Task: estimate the DFT-PBEsol result for Fr2KAlCl6 (space group Fm-3m).
Answer: volume per atom 29.8 A^3/atom

Q: What does DFT-PBEsol give for Mg2Au2Ga (space group Immm) (+1% biaxial strain in the (010) plane)?
A: The volume per atom is 18.8 A^3/atom.

Q: What does hybrid DFT (HSE06) give for In7Te (space group Fm-3m)?
A: The volume per atom is 28.2 A^3/atom.

Q: What does DFT (r2SCAN) give for BiGa3N4 (space group Pmm2)?
A: The volume per atom is 13.4 A^3/atom.

Q: What does PET-OMat-S (machine-learned potential) give for NbPt3 (space group Pm-3m)?
A: The volume per atom is 16.0 A^3/atom.
Measurements on NbPt3 (P21/m) find a volume of 15.35 Å³/atom (diffraction).

Task: estimate the PET-OMat-S (machine-learned potential) result for AlCoSe3 (space group Cmc2_1).
Answer: volume per atom 18.9 A^3/atom

Task: estimate the DFT (r2SCAN) result for InGa6As5P2 (space group Imm2).
Answer: volume per atom 22.8 A^3/atom

Task: estimate the PET-MAD-S 1.6 (machine-learned potential) result for OsGaO4 (space group P21/c) (+0.5% biaxial strain in the (100) plane).
Answer: volume per atom 10.5 A^3/atom